Computed values

The point defect Vac_Al^{0} (4-fold site) in monoclinic Ga2Al2GeO8 (Cm, #8) (26 atoms per supercell, pure elements as reference) was studied in PET-OMat-S (machine-learned potential), where its E_form equals 11.89 eV. Within DFT-PBE, rock-salt NbC (001) (Fm-3m, #225) (13.5 Å thick layer) is found to have a DOS within ~0.2 eV of E_F of 0.344 states/eV per atom. Within EAM (force field), FePd2Co3Ni3 (P31m) is found to have an average volume per atom of 12.1 A^3/atom. Within vdW-DF-cx, the point defect Hf_Zr^{0} in monoclinic ordered Hf0.6Zr0.4N (C2/m, #12) (30-atom supercell) is found to have a DOS within ~0.4 eV of E_F of 0.306 states/eV per atom. Within DFT-PBE, orthorhombic TiMo3N2 (100) (Imm2, #44) (4.2 Å thick layer) (remark: doubtful) is found to have a DOS within ~0.2 eV of E_F of 0.572 states/eV per atom. Experimentally, RbAu (Pm-3m) has a = 4.093 Å (CsCl type). Within DFT-PBEsol, cubic RbAu (Pm-3m, #221) is found to have an a-axis length of 4.019 Å. orthorhombic MoSeTe (Pmn21, #31) was studied in r²SCAN+D3(BJ), where its enthalpy of formation equals -0.45 eV per atom. In the lab, LaNbO4 (C2/c) shows a volume of 13.95 Å³/atom (diffraction). Within DFT-PBEsol, scheelite LaNbO4 is found to have an average volume per atom of 13.8 A^3/atom. orthorhombic NbVO4 (Cmmm, #65) was studied in DFT-HSE06, where its total magnetic moment per atom equals 0.33 μ_B/atom. Experimentally, InP (P63mc) has a band gap of 1.42 eV (nanostructure, 300 K, photoluminescence). The (10-10) surface of wurtzite InP (P63mc) (14.6 Å film) was studied in revPBE+D3(BJ), where its calculated minimum direct band gap equals 0.969 eV. The point defect N_i^{0} in A15 Mo3Si (Pm-3n, #223) (Si-rich case, periodic cell with 32 atoms) was studied in DFT (LDA), where its E_form equals 1.71 eV. Al substituting for Cd in ZnCdO2 (P-4m2) (1 in 8) was studied in PET-OMat-S (machine-learned potential), where its ΔE_sub equals -4.24 eV. Within DFT-r2SCAN, the (11-20) surface of PdAuCuSn2 (P3m1) (4.4 Å film) is found to have an average distance from each atom to its closest neighbor of 2.667 Å, a z_max − z_min of the slab's atomic positions of 2.737 Å and a minimum interatomic distance of 2.627 Å. rhombohedral Sn2CGe (R3m, #160) was studied in PET-OMat-S (machine-learned potential), where its average volume per atom equals 22.8 A^3/atom. Within DFT-PBEsol, C14 TaMn2 (10-10) (4.1 Å thick layer) (remark: doubtful) is found to have an average distance from each atom to its closest neighbor of 2.337 Å, a z_max − z_min of the slab's atomic positions of 2.528 Å and a minimum interatomic distance of 2.073 Å. Within DFT-PBE, the (10-10) surface of GaSc2N3 (P-3m1) (8.2 Å film) is found to have an average distance from each atom to its closest neighbor of 2.032 Å, a z_max − z_min of the slab's atomic positions of 7.120 Å and a minimum interatomic distance of 1.913 Å. Within DFT-PBE, a (010) thin film of TiSi (~9 Å thick, outermost Si replaced by C) is found to have a DOS within ~0.2 eV of E_F of 0.463 states/eV per atom. In experiments on KNbO3 (P4mm), the volume is 12.98 Å³/atom (diffraction). Within DFT-PBEsol, KNbO3 (P4mm) is found to have an average volume per atom of 12.8 A^3/atom. Within DFT-PBE, the point defect Ni_Au^{0} in rhombohedral NiAu (R-3m, #166) (32-atom supercell) is found to have an average outward displacement of the defect's nearest neighbors of -0.080 Å and a maximum host-atom displacement of 0.127 Å. Within DFT (LDA), MgSiO3 ilmenite (10-11) (11.7 Å thick layer) is found to have a surface energy σ of 2.05 J/m². Within DFT-PBE, the (100) surface of In2GaN3 (Cmc21) (10.4 Å film) is found to have a CBM depth below vacuum of 4.66 eV. Within HSE06+D3(BJ), monoclinic Bi3SbSeTe5 (010) (Cm, #8) (8.6 Å thick layer) is found to have a CBM depth below vacuum of 4.01 eV. Experiment gives bulk Y2O3 (Ia-3) a band gap of 5.5 eV. rhombohedral Y2O3 (0001) (R-3c, #167) (7.5 Å thick layer) was studied in PBE0@PBE, where its calculated energy band gap equals 5.02 eV. Within DFT-PBEsol, monoclinic Pt2Ni3 (001) (C2/m, #12) (12.4 Å thick layer) is found to have a DOS within ~0.2 eV of E_F of 1.541 states/eV per atom, a near-E_F spin polarization of -55.60 % and a largest single-site spin moment (m_max) of 0.763 Bohr magnetons.